Calculated properties

magnesium yttrium telluride (MgY2Te4) (P-6m2)
functional: PBE
hole mass (harmonic mean over directions): 0.722 m_e

4H-ZnS (P63mc)
functional: mBJ
hole mass (harmonic mean over directions): 0.599 m_e
lab value: ZnS (phase not stated): hole mass = 0.58 m_e

wurtzite AlP
functional: PET-MAD-S 1.6+D3(BJ) (machine-learned potential)
lowest optical phonon at the zone centre (negative if imaginary): 112.2 cm⁻¹

La2NiS4 (I4/mmm), -1% uniaxial strain along [001]
functional: PBE
magnetic moment: 0.1 μB per atom

Bi2TiAlO6 (R3)
functional: SevenNet-l3i5 (machine-learned potential)
volume: 12 Å³ per atom

Ta-W compound TaW3 (R-3m)
functional: PBEsol
density of states within about 0.4 eV of the Fermi level: 1.034 states/eV per atom

vanadium tin selenide (VSnSe4) (P3m1)
functional: PBE+D3(BJ)
density: 5.951 g/cm³
mean distance to the nearest neighbour: 2.610 Å
lattice constant a: 3.642 Å
lattice constant c: 11.79 Å
mean distance from the Se site to its 3 nearest neighbours: 2.611 Å

CrPCl, sheet, +1% uniaxial strain in its plane, at right angles to a shortest lattice vector
functional: CHGNet 0.3.0 (machine-learned potential)
energy relative to the unstrained cell: 0.256 meV/atom
uniaxial stress, positive in tension: 0.203 N/m

CaBSiN (P4/nmm)
functional: PET-OMAD-S (machine-learned potential)
formation energy: -0.7 eV per atom

titanium rhenium telluride (TiReTe4) (P-6m2), at 3 GPa
functional: HSEsol
magnetic moment: 0.2 μB per atom

ZnEuSiSe4 (Ama2), (010) biaxial strain, ε = -1%
functional: PET-OMat-S (machine-learned potential)
volume: 26 Å³ per atom

rocksalt HfN (Fm-3m), (001) biaxial strain, ε = -1.5%
functional: PBE
lowest optical phonon at the zone centre (negative if imaginary): 454.1 cm⁻¹

ordered InGa0.5Al0.5S3 (R3)
functional: PBEsol
formation energy: -0.7 eV per atom

cadmium mercury zinc sulfide (CdHg4ZnS6) (Cm)
functional: Stillinger-Weber (force field)
shear modulus (Hill average): 26.17 GPa
Young's modulus (Hill average): 69.50 GPa
Poisson's ratio (Hill average): 0.328
longitudinal speed of sound in a polycrystal: 3.900 km/s
transverse speed of sound in a polycrystal: 1.973 km/s
elastic Debye temperature: 227.9 K

NbV3C3Si (Immm)
functional: PET-OMAD-S (machine-learned potential)
formation energy: -0.1 eV per atom

gold tin antimonide (AuSn2Sb2) (Aea2), biaxially strained by +2% in the (001) plane, cell otherwise fixed
functional: PBEsol
remark: doubtful
density of states within about 0.2 eV of the Fermi level: 0.492 states/eV per atom
energy relative to the unstrained cell: 8.196 meV/atom

ScInGa2O6 (R3), -1.5% biaxial strain in the (0001) plane
functional: PBE
strain normal to the (0001) plane: 1.256 %

NbAsO5 (P4/nmm), +2% uniaxial strain along [110]
functional: PBE
electron effective mass: 0.49 electron masses

CdSbS2Br (C2/m)
functional: r2SCAN
static dielectric constant: 35

Ga2TeSe (P-3m1)
functional: GW (G0W0@PBE)
calculated smallest direct gap: 1.070 eV
lab value: GaTe0.5Se0.5 (alloy, monoclinic, C2/m): band gap = 1.8 eV (nanostructure, photoluminescence)

fcc Ir (Fm-3m)
functional: LDA
volume: 14 Å³ per atom
lab value: volume = 14.15 Å³/atom (diffraction)

Sn2Si4C5Ge (Pm)
functional: r2SCAN
volume: 13 Å³ per atom

Ga2NCl, 2D form
functional: PBEsol+D3(BJ)
electron effective mass: 0.29 electron masses

Pt-Hg-In compound PtHgIn (P3m1), ordered, space group P3m1, 33% unlike pairs
functional: optB88-vdW
formation energy: -0.2 eV per atom